HSE06+D3(BJ) predicts that trigonal TaSn2S3Se3 (P3m1) (remark: doubtful: it includes the strain energy of another functional's geometry) has an enthalpy of formation of -0.63 eV/atom.

DSH predicts that rhombohedral ordered Pb3Mo0.5W1.5O9 (R3) has a theoretical minimum direct band gap of 4.422 eV.

MACE-MPA-0 (machine-learned potential) predicts that tetragonal AgInSnTe4 (I-4) has a bulk elastic modulus of 22 GPa.

DFT (LDA) predicts that tetragonal HfTiNbSn (P4mm) has an enthalpy of formation of -0.31 eV/atom.

MS1 predicts that orthorhombic BaSBr (Immm) has a volume per atom of 36.4 Å³/atom.

DFT (LDA) predicts that rhombohedral V5Al2C3 (R-3m) has an electronic DOS in a window of about ±0.2 eV centered on the Fermi energy of 0.518 states/eV per atom.

DFT (PBEsol) predicts that SrPtBr6 (R-3) (on the lattice of SrNiBr6) has a theoretical energy band gap of 1.24 eV.

PBE0 gives Sc3GaSe3S3 (R3) a theoretical minimum direct band gap of 2.981 eV.

DFT (PBEsol) gives rhombohedral RuPd3GeSi3 (R3) (cell parameters taken from RuCo3GeSi3) an electronic DOS in a window of about ±0.2 eV centered on the Fermi energy of 0.310 states/eV per atom.

DFT (PBEsol) predicts that rhombohedral Al7As4Sb3 (R3) has a harmonic average of the effective mass of holes over crystal directions of 0.212 m_0, a G_Hill of 34.28 GPa, a modulus of elasticity (Hill average) of 87.09 GPa, an elastic stiffness c11 of 115.0 GPa and an elastic stiffness c12 of 40.46 GPa.

In experiments on FeB2 (P6/mmm), the volume is 8.12 Å³/atom (diffraction). DFT (PBEsol) gives orthorhombic FeB2 (Pmmn) a volume per atom of 7.5 Å³/atom.

DFT (r2SCAN) predicts that monoclinic NbWCN (Pm) ((001) plane strained biaxially by -1%) has an electronic DOS in a window of about ±0.2 eV centered on the Fermi energy of 0.279 states/eV per atom, a strain energy of 2.806 meV per atom and a mean biaxial stress (tension positive) of -3.427 GPa.

DFT (r2SCAN) gives Cs2CuNiCl6 (P-3m1) a volume per atom of 26.8 Å³/atom.

SCAN+rVV10 gives cubic GeH4 (I-43m) a CBM effective mass of 5.22 m_0.

DFT (r2SCAN) gives triclinic La4Pd3Rh (P-1) ((001) plane strained biaxially by +2%) a volume per atom of 25.5 Å³/atom.

DFT (PBEsol) predicts that Cs2CuAuCl2Br4 (I4/mmm) (-1% uniaxial strain along [100]) has a CBM effective mass of 0.26 m_0.

DFT (r2SCAN) gives rhombohedral CaFeSb2O6 (R3) an enthalpy of formation of -1.80 eV/atom.

LDA+SOC predicts that tetragonal YbMn2Ge2 (I4/mmm) ((001) plane strained biaxially by +1.6%) (remark: not the ground state; 4f moments left out) has a magnetic moment per atom of 0.93 Bohr magnetons per atom.

CAM-B3LYP predicts that orthorhombic TiBr2I2 (Cmmm) (+5.4% shear, axes [001] and [100]) has a theoretical energy band gap of 4.01 eV.

hybrid DFT (HSE06) predicts that rhombohedral ordered VSe1.5Te0.5 (R3m) has a magnetic moment per atom of 0.35 Bohr magnetons per atom.

DFT (LDA) predicts that PdIn2Br4Cl2 (I4/mmm) (-1.5% uniaxial strain along [001]) has a theoretical energy band gap of 0.00 eV.

SevenNet-0 (machine-learned potential) predicts that orthorhombic Mo2WCo5Ni4 (Pmm2) has a volume per atom of 11.8 Å³/atom.

AM05 gives hexagonal Ti2SnP (P63/mmc) an electronic DOS in a window of about ±0.2 eV centered on the Fermi energy of 0.784 states/eV per atom.

DFT (r2SCAN) gives orthorhombic NiCu5 (Cmmm) (at 10 GPa) a volume per atom of 10.7 Å³/atom.